With PBEsol, we obtain for GdCuO2 (P63/mmc) (remark: without LO-TO splitting) a top optical phonon of 721 cm⁻¹.
Calculations on 6H-zinc sulfide (P63mc) (under an applied pressure of 3 GPa) with r2SCAN (remark: without LO-TO splitting) yield a top optical phonon of 356 cm⁻¹. Experimentally, ZnS (F-43m) at ambient pressure has a highest zone-centre phonon of 277.5 cm⁻¹ (16 K, Raman scattering).
Calculations on Ti6BP2 (P-62m) with MACE-MPA-0 (machine-learned potential) (remark: without LO-TO splitting) yield a top optical phonon of 417 cm⁻¹.
Calculations on B2 cobalt aluminide ((111) biaxial strain, ε = +2%) with HSE03 (remark: without LO-TO splitting) yield a top optical phonon of 348 cm⁻¹.
With HSE06, we obtain for AlInB2P4 (Pmm2) (under an applied pressure of 5 GPa) (remark: without LO-TO splitting) a top optical phonon of 702 cm⁻¹.
Calculations on V2MoS4Se2 (P-3m1) with r²SCAN+rVV10 (remark: doubtful; without LO-TO splitting) yield a top optical phonon of 394 cm⁻¹.
With r2SCAN, we obtain for FeCa2O3 (P-3m1) (remark: without LO-TO splitting) a top optical phonon of 518 cm⁻¹.
With PBEsol, we obtain for anatase (titanium dioxide) (remark: without LO-TO splitting) a top optical phonon of 618 cm⁻¹. Experimentally, it has a highest zone-centre phonon of 639 cm⁻¹ (anatase, powder, Raman).
With PET-MAD-S 1.6 (machine-learned potential), we obtain for TaRe3 (P2/m) (remark: without LO-TO splitting) a top optical phonon of 176 cm⁻¹.
With PET-OMat-S (machine-learned potential), we obtain for Cu2AgIr (P2/m) (remark: without LO-TO splitting) a top optical phonon of 235 cm⁻¹.
With PBEsol, we obtain for PtCuRu2O8 (Immm) ((100) biaxial strain, ε∥ = -1.5%, ε⊥ = 0) (remark: without LO-TO splitting) a top optical phonon of 775 cm⁻¹.
Calculations on GaRu2YSi (I4mm) with MACE-MPA-0 (machine-learned potential) (remark: without LO-TO splitting) yield a top optical phonon of 353 cm⁻¹.
With GAM, we obtain for MoPt2 (I4/mmm) (remark: without LO-TO splitting) a top optical phonon of 183 cm⁻¹.
Calculations on Zn4Hg2TeSSe4 (C2) (strained +2.4% in shear between [100] and [010]) with r2SCAN (remark: without LO-TO splitting) yield a top optical phonon of 289 cm⁻¹.
Calculations on GaMo2C MAX phase (uniaxial [1-100] strain of -2%) with PBEsol (remark: without LO-TO splitting) yield a top optical phonon of 657 cm⁻¹.
Calculations on AuCoO2 (R-3m) with r2SCAN (remark: without LO-TO splitting) yield a top optical phonon of 663 cm⁻¹.
Calculations on CuGe4S2Se3 (R3m) with PET-OMAD-S (machine-learned potential) (remark: without LO-TO splitting) yield a top optical phonon of 232 cm⁻¹.
Calculations on Ge5STe4 (R3m) with PET-OMat-S (machine-learned potential) (remark: without LO-TO splitting) yield a top optical phonon of 273 cm⁻¹.
With r2SCAN, we obtain for CdLaMg4 (P4/mmm) (remark: without LO-TO splitting) a top optical phonon of 234 cm⁻¹.
With r2SCAN, we obtain for YSH (P63/mmc) (+1% biaxial strain in the (11-20) plane) (remark: without LO-TO splitting) a top optical phonon of 1195 cm⁻¹.
Calculations on InGaAl2P4 (Amm2) with PBEsol (remark: without LO-TO splitting) yield a top optical phonon of 434 cm⁻¹.
Calculations on NbPd (Pmma) with HSE06 (remark: without LO-TO splitting) yield a top optical phonon of 218 cm⁻¹.
With PBEsol, we obtain for RbCl2F (P4/mmm) (uniaxial [100] strain of +1%) (remark: without LO-TO splitting) a top optical phonon of 442 cm⁻¹.
Calculations on Ca4As2BrI (R-3m) (+4.5% shear strain between [11-20] and [1-100]) with r2SCAN (remark: without LO-TO splitting) yield a top optical phonon of 240 cm⁻¹.